Calculated properties

In₅AlP₄As₂ (Cm) | PET-OMAD-S (machine-learned potential) | atomic volume: 25.4 Å³/atom
Rb₄HfPtBr₁₂ (P3̄m1) | PBE | atomic volume: 37.8 Å³/atom
SrFe₂ZrO₆ (R32) | rigid-ion Morse (force field) | atomic volume: 11.4 Å³/atom
2H-elemental silver | PET-OMat-S (machine-learned potential) | atomic volume: 17.9 Å³/atom [lab value: volume 17.81 Å³/atom (diffraction)]